Computed values

PET-OMat-S (machine-learned potential) predicts that Fe7Pt (Cmmm) has a softest optical mode frequency at q = 0 (negative if unstable) of -36.04 cm⁻¹.

HSE06 hybrid DFT gives La2Cl3Br3 (Pm) a calculated bandgap energy of 5.04 eV.

r2SCAN meta-GGA gives VTiGe2Si2 (C2) an electronic DOS in a window of about ±0.2 eV centered on the Fermi energy of 0.341 states/eV per atom.

GGA-PBEsol gives NiMn2S2Se (P3m1) ((11-20) in-plane biaxial strain of +2%, no out-of-plane cell relaxation) (remark: doubtful) an electronic DOS in a window of about ±0.2 eV centered on the Fermi energy of 0.478 states/eV per atom, a near-EF spin polarization of 31.91 %, a maximum spin magnetic moment on a single atom of 3.853 μ_B, an elastic strain energy of 6.317 meV atom⁻¹ and a mean biaxial stress (tension positive) of 3.518 GPa.

HSE06@PBE gives Sn2GeSiO8 (I-4) (under biaxial strain of +1.6% in the (110) plane) a calculated bandgap energy of 3.23 eV.

DFT-LDA predicts that PbMgSe2 (R-3m) has a GH of 33.87 GPa, an isotropic Young's modulus in the Voigt–Reuss–Hill (VRH) scheme of 86.19 GPa, a second-order elastic constant C11 of 101.5 GPa, a second-order elastic constant C12 of 37.86 GPa and a second-order elastic constant C13 of 46.94 GPa.

HSE06@PBE gives GaAl3O6 (R32) a calculated bandgap energy of 6.71 eV. Experimentally, GaAl3O6 (alloy, R-3c) has a band gap of 7.88 eV (film, XPS energy-loss onset).

PET-OMAD-S (machine-learned potential) gives ZnCd2SeTe2 (P3m1) a bulk modulus of 46 GPa.

RPBE predicts that Te2MoO9 (P4/mmm) has an electronic DOS in a window of about ±0.4 eV centered on the Fermi energy of 0.168 states/eV per atom.

r2SCAN meta-GGA predicts that beta-HGaO2 (Pmn21) has a volume of 7.9 Å3/atom. Measurements on HGaO2 (Pnma) find a volume of 8.21 Å³/atom (303 K, diffraction).

GGA-PBE predicts that AlGa2InO6 (Cm) (under biaxial strain of -0.8% in the (001) plane) has an elastic strain energy of 1.365 meV atom⁻¹ and a mean biaxial stress (tension positive) of -2.374 GPa.

r2SCAN meta-GGA predicts that bismuth arsenide (BiAs) (R3m) has a density of 8.221 g/cm³, an average distance from each atom to its closest neighbor of 2.818 Å, a cell parameter a of 4.193 Å, a lattice parameter c of 11.30 Å and an average nearest-neighbor distance at the 3-coordinate Bi site of 2.818 Å.

rigid-ion Morse (force field) gives MnZn3O4 (Pm-3m) a GH of 100.4 GPa, an isotropic Young's modulus in the Voigt–Reuss–Hill (VRH) scheme of 251.3 GPa, a highest zone-center phonon frequency of the computed cell of 748.7 cm⁻¹, a Poisson's ratio (Hill) of 0.251, a polycrystalline longitudinal elastic wave velocity vl of 6.631 km s⁻¹ and a transverse elastic wave velocity in the polycrystal of 3.824 km s⁻¹.

GGA-PBE predicts that AuRb5Se3 (P-62m) has a density of 3.717 g/cm³, an average distance from each atom to its closest neighbor of 3.089 Å, a cell parameter a of 9.295 Å, a lattice parameter c of 5.143 Å and an average nearest-neighbor distance at the 3-coordinate Au site of 2.644 Å.

GGA-PBEsol gives Hf5Al2C3 (R-3m) (-3.6% biaxial strain in the (0001) plane) a calculated bandgap energy of 0.00 eV.

GGA-PBEsol gives CoMnGeSi (P21) (under biaxial strain of +2% in the (001) plane) (remark: doubtful) a net spin moment of 0.44 μ_B/atom.